{"compound": "trirutile nickel antimonate", "method": "r2SCAN", "E_form [eV/atom]": -1.52}
{"compound": "Li₆Au", "space_group": "Cmcm", "method": "PBEsol", "net spin moment [μB/atom]": 0.00}
{"compound": "AgFeCl₅ (001) surface", "space_group": "C2/c", "method": "r2SCAN+rVV10", "surface energy γ [J/m^2]": 0.19}
{"compound": "NaBaSn2", "space_group": "Pnma", "method": "r2SCAN+rVV10", "E_form [eV/atom]": -0.61}
{"compound": "kappa-phase Hf₉Mo₄Co (213̄0) surface", "system": "no spin", "method": "r2SCAN", "surface energy γ [J/m^2]": 2.41}
{"compound": "Sc₄ZnGa₃", "space_group": "R3̄m", "method": "r2SCAN", "line resistivity at 8 nm linewidth and 300 K (square cross-section, r2SCAN with any spin-orbit coupling correction) [μΩ cm]": 42.3, "electron mean free time in the Drude model at 300 K [fs]": 19.7, "phonon-limited resistivity at 77 K from the Ziman formula (r2SCAN, including any spin-orbit correction) [μΩ cm]": 3.10, "plasma energy ħω_p (r2SCAN) [eV]": 3.47, "r2SCAN phonon-limited temperature coefficient of resistivity α at 300 K with any correction for spin-orbit coupling [% per K]": 0.368, "resistivity along the most resistive direction divided by that along the least resistive (r²SCAN, any spin-orbit correction included)": 1.18}
{"compound": "strontium aluminate", "space_group": "P2₁", "system": "temperature: 600, mass of: Sr, mass: 10.0", "method": "Boltzmann equation in r2SCAN, with Sr's mass set to 10", "share of κ_lat due to interband phonon tunnelling at 600 K (r2SCAN, Boltzmann equation, mass substitution on one element) [%]": 45.32, "relative weight of four-phonon processes in the scattering of heat-conducting phonons at 600 K after changing the mass of one atomic species (r2SCAN Boltzmann transport) [%]": 20.6, "Λ50 at 600 K (phonon BTE, r2SCAN, mass of one element changed) [nm]": 11.0, "κL along a at 600 K (BTE, r2SCAN, one element's mass modified) [W/mK]": 2.65, "b-direction κph at 600 K from the Peierls–Boltzmann equation at the r²SCAN level, with one element assigned a different atomic mass [W/mK]": 2.36, "r²SCAN Boltzmann transport lattice thermal conductivity κ_lat along c at 600 K with an artificial mass for one element [W/mK]": 2.84}
{"compound": "Ca2PbSi3O9", "space_group": "P-1", "system": "temperature: 300", "method": "PBEsol", "c-axis lattice thermal conductivity at 300 K (BTE, PBEsol) [W/mK]": 1.50}
{"compound": "Zr₃Ni₃Sb₄ (310) surface", "space_group": "I4̄3d", "system": "no spin", "method": "r2SCAN", "remark": "may be polar", "surface energy γ [J/m^2]": 1.43}
{"compound": "SrSn₃Te₄", "space_group": "Pm", "method": "r2SCAN+rVV10", "bulk modulus [GPa]": 24}
{"compound": "jeppeite (K2Ti6O13)", "space_group": "C2/m", "method": "r2SCAN+rVV10", "mean atomic volume [Å³/atom]": 12.6, "observed": "volume = 12.73 Å³/atom (diffraction)"}
{"compound": "MgB", "space_group": "R3̄m", "method": "r2SCAN", "E_form [eV/atom]": -0.13}
{"compound": "MoGe2", "space_group": "Pnma", "system": "(101) surface", "method": "r2SCAN+rVV10", "electron work function [eV]": 4.61}
{"compound": "Mg3Pt5", "space_group": "Cmmm", "method": "r2SCAN", "density ρ [g cm⁻³]": 14.19, "ΔE vs. competing phases [meV per atom]": 1, "cohesive energy per atom [eV/atom]": 4.96, "DOS at EF [per eV per atom]": 0.49}
{"compound": "KAlSb4", "space_group": "Pnma", "method": "r2SCAN+rVV10", "BTE-calculated LTC along the a axis at 300 K using r2SCAN [W/mK]": 0.81, "BTE-calculated b-direction phonon thermal conductivity κph at 300 K in r2SCAN [W/mK]": 3.30, "lattice thermal conductivity along [001] at 300 K obtained by solving the BTE with r2SCAN force constants [W/mK]": 0.79, "MFP below which phonons contribute 50% of κ_lat at 300 K (r²SCAN, BTE) [nm]": 16.9, "isotopically pure average lattice thermal conductivity at 300 K (r2SCAN, BTE) [W/mK]": 1.66, "four-phonon (4ph) share of scattering among the phonons responsible for heat transport at 300 K from the Peierls–Boltzmann equation in r2SCAN [%]": 12.0}
{"compound": "Sn₂Te₃", "space_group": "P3̄m1", "method": "the bands' velocities (r2SCAN, with PBEsol's spin-orbit correction)", "Drude plasma frequency from r2SCAN, SOC-corrected where applicable [eV]": 3.54}
{"compound": "Y3Ti2N4", "space_group": "C2/m", "system": "(101) surface", "method": "r2SCAN", "surface energy γ [J/m^2]": 1.53}
{"compound": "zinc chromite", "space_group": "Fd3̄m", "method": "r2SCAN", "theoretical min. direct gap [eV]": 2.66}
{"compound": "Ti6VO12", "space_group": "R-3", "method": "Meep, on r2SCAN", "WGP extinction ratio at 193 nm [dB]": 35.3, "wire-grid transmittance T at λ = 193 nm [%]": 23}
{"compound": "Ba6Sr2Ni", "space_group": "Fm-3m", "method": "r2SCAN", "mean atomic volume [Å³/atom]": 57.3}
{"compound": "Pr₅Pd₂Bi", "space_group": "I4/mcm", "method": "r2SCAN+rVV10", "rigidity modulus [GPa]": 16, "elastic modulus (E) [GPa]": 45}
{"compound": "TiGeO3", "space_group": "R-3", "method": "AMSET without the carriers' screening of phonons (r2SCAN's bands fitted to HSE06's, with spin-orbit coupling)", "p-type carrier mobility at 600 K computed with AMSET [cm2/V·s]": 19, "AMSET power factor S²σ at optimal hole doping at 600 K [μW/(cm K²)]": 2.4, "Seebeck coefficient calculated with AMSET at 600 K and a hole concentration of 10¹⁹ cm⁻³ [μV K⁻¹]": 263, "peak p-type ZT at 600 K with an assumed lattice thermal conductivity": 0.13, "second-best-axis μp at 600 K computed with AMSET [cm2/V·s]": 22, "Fröhlich scattering rate for holes in the pristine material at 600 K [per ps]": 154.8}
{"compound": "Ba2YTaO6", "space_group": "Fm-3m", "method": "r2SCAN", "net spin moment [μB/atom]": 0.00}
{"compound": "post-titanite CaGe₂O₅", "method": "r2SCAN", "density ρ [g cm⁻³]": 5.08, "ΔE vs. competing phases [meV per atom]": -12, "cohesive energy per atom [eV/atom]": 5.29, "observed": "CaGe2O5 (phase not stated): density = 4.86 g/cm³"}
{"compound": "CaCu2O4", "space_group": "I41/a", "system": "temperature: 300", "method": "Boltzmann equation in the hybrid HSE06", "orientationally averaged κph at T = 300 K from the BTE with HSE06 force constants [W/mK]": 14.75, "lowest directional lattice thermal conductivity at 300 K from the Boltzmann transport equation with HSE06 [W/mK]": 12.80, "ratio of κL along the most conductive direction to that along the least conductive at 300 K (Boltzmann transport, HSE06)": 1.46, "mean relative phonon linewidth at 300 K (BTE, HSE06) [%]": 1.03, "off-diagonal fraction κOD/κL at 300 K from phonon Boltzmann transport at the HSE06 level [%]": 2.40}
{"compound": "Na3Mn2SbO6", "space_group": "C2/m", "method": "r2SCAN+U", "density ρ [g cm⁻³]": 4.69, "ΔE vs. competing phases [meV per atom]": -32}
{"compound": "Sr4V3O10", "space_group": "I4/mmm", "system": "pH: 7", "method": "a Pourbaix diagram (r2SCAN, with tabulated energies of ions and oxides)", "Gibbs free energy relative to the stable Pourbaix phases at 1.23 V and pH 7 [eV/atom]": 0.37, "proportion of atoms other than O and H forming aqueous or gaseous species at 1.23 V and pH 7 [%]": 100, "Pilling–Bedworth ratio for the O-containing solids formed at pH 7 and 1.23 V": 0.0}
{"compound": "AgScS₂", "space_group": "R3m", "method": "HSE06+D3", "ε_inf": 6.82, "frequency of the lowest-lying optic mode at the zone centre [1/cm]": 47, "maximum phonon frequency ω_max at Γ (with NAC) [1/cm]": 429}
{"compound": "orthorhombic barium chloride", "method": "HSE06", "theoretical bandgap energy [eV]": 6.29}
{"compound": "rhombohedral trinickel diselenide", "space_group": "R32", "method": "r2SCAN", "E_form [eV/atom]": -0.29, "observed": "formation enthalpy = -179.5 kJ/mol (298.15 K, direct reaction calorimetry)"}
{"compound": "K₅V₃F₁₄", "space_group": "P4/mnc", "method": "r2SCAN+U", "bulk modulus [GPa]": 35}
{"compound": "Sr₂Ga₃Sn", "space_group": "P3m1", "method": "r2SCAN", "mean atomic volume [Å³/atom]": 27.2}